First-principles data

We ran r2SCAN meta-GGA on the Ti<sub>4</sub>TaIr (110) surface in P4/mmm and found that its specific surface energy is 2.01 J/m^2.
When Tl<sub>2</sub>Ag<sub>2</sub>GeTe<sub>4</sub> in Ibam is calculated with r²SCAN+rVV10, the net magnetization is 0.00 Bohr magnetons per atom.
We ran r2SCAN meta-GGA on Tc2Co3Ga in Cmmm and found that its crystallographic density D<sub>x</sub> is 9.67 g/cm3, its formation energy with respect to competing phases is 133 meV atom⁻¹, its cohesive energy is 4.90 eV/atom and its density of states at the Fermi energy is 0.41 per eV per atom.
We ran r²SCAN+U, scaled to measurement on Mg(HSeO3)2 in P21/c and found that its Mn²⁺ emission energy (r2SCAN+U) is 1.60 eV.
When the CaCu5-type YFe<sub>5</sub> (11-20) surface is calculated with r2SCAN meta-GGA, the specific surface energy is 2.01 J/m^2.
When the (010) surface of ReRu6Ga5 in Cmmm is calculated with the study of adsorption in BEEF-vdW (on RPBE's structures), the BEEF-vdW ensemble uncertainty in the H adsorption energy is 0.11 eV, the BEEF-vdW ensemble uncertainty in the S adsorption energy is 0.17 eV and the BEEF-vdW ensemble uncertainty in the adsorption energy difference between H and S is 0.18 eV.
We ran r2SCAN meta-GGA on Ba<sub>2</sub>NF in R-3m and found that its energy of the self-trapped hole level above the valence band maximum is 0.91 eV and its hole self-trapping energy is 0.369 eV.
When CsAs3O8 in C2/c is calculated with r2SCAN meta-GGA, the volume per atom is 14.7 Å^3/atom. Experiment gives CsAs3O8 (C2/c) a volume of 14.53 Å³/atom (293 K, diffraction).
We ran r²SCAN+rVV10 on USnTe<sub>4</sub> in P2/m and found that its maximum magnetic moment on an individual atom is 1.96 μ_B, its magnetization is 0.00 T, its magnitude of the spin polarisation P at the Fermi energy is 0.00 % and its FM stabilisation energy against the most favourable competing order is -95 meV per magnetic atom.
When CeAuSb<sub>2</sub> in P4/nmm is calculated with r²SCAN+rVV10, the volume per atom is 24.9 Å^3/atom.
We ran r2SCAN meta-GGA on Y<sub>2</sub>Ge<sub>5</sub> in Pmmn and found that its net magnetization is 0.00 Bohr magnetons per atom.
When the Sr<sub>2</sub>Ag<sub>2</sub>Al (100) surface in Immm is calculated with RPBE, the DFT (RPBE) adsorption energy for N* is -0.24 eV.
We ran r²SCAN+rVV10 on MgAg<sub>3</sub>Sn in Cmcm and found that its rigidity modulus is 23 GPa and its Young's modulus is 63 GPa.
We ran r2SCAN meta-GGA on Sr<sub>2</sub>Zn<sub>2</sub>Al in Immm and found that its crystallographic density D<sub>x</sub> is 4.18 g/cm3, its formation energy with respect to competing phases is -6 meV atom⁻¹, its cohesive energy is 2.28 eV/atom and its density of states at the Fermi energy is 0.59 per eV per atom.
We ran DFT (PBEsol) on the ZrTi<sub>3</sub> (30-31) surface in P6<sub>3</sub>/mmc and found that its specific surface energy is 2.00 J/m^2.
When SrIr in R-3m is calculated with r²SCAN+rVV10, the volume per atom is 32.9 Å^3/atom.
When Ca<sub>32</sub>Ti<sub>7</sub>NbN<sub>32</sub> in P1 is calculated with r²SCANh (remark: the magnetic order is undecided), the maximum magnetic moment on an individual atom is 0.04 μ_B and the magnetization is 0.01 T.
When double perovskite LiLa<sub>2</sub>RuO<sub>6</sub> is calculated with DFT (PBEsol), the volume per atom is 12.1 Å^3/atom. Experiment gives LiLa2RuO6 (P21/c) a volume of 12.20 Å³/atom (diffraction).
We ran optB86b-vdW on Tl<sub>2</sub>SrTe<sub>2</sub> in R-3m and found that its E<sub>form</sub> is -0.86 eV/atom.
When ZnMn2Se4 in Fd-3m is calculated with r2SCAN meta-GGA, the B<sub>0</sub> is 68 GPa.
We ran r²SCAN+rVV10 on Ta<sub>3</sub>W<sub>2</sub> in I4/mmm and found that its volume per atom is 16.9 Å^3/atom.
We ran r2SCAN meta-GGA on the SrCu<sub>9</sub>Sn<sub>4</sub> (101) surface in I4/mcm and found that its specific surface energy is 1.11 J/m^2.
When Cu2HgGeSe3S in Cm is calculated with r2SCAN meta-GGA, the crystallographic density D<sub>x</sub> is 6.22 g/cm3, the formation energy with respect to competing phases is 11 meV atom⁻¹ and the cohesive energy is 3.15 eV/atom.
We ran DFT (PBEsol) on Ti<sub>3</sub>Al (trititanium aluminide) in P6<sub>3</sub>/mmc and found that its B<sub>0</sub> is 122 GPa. Experimentally, it has a bulk modulus of 113 GPa.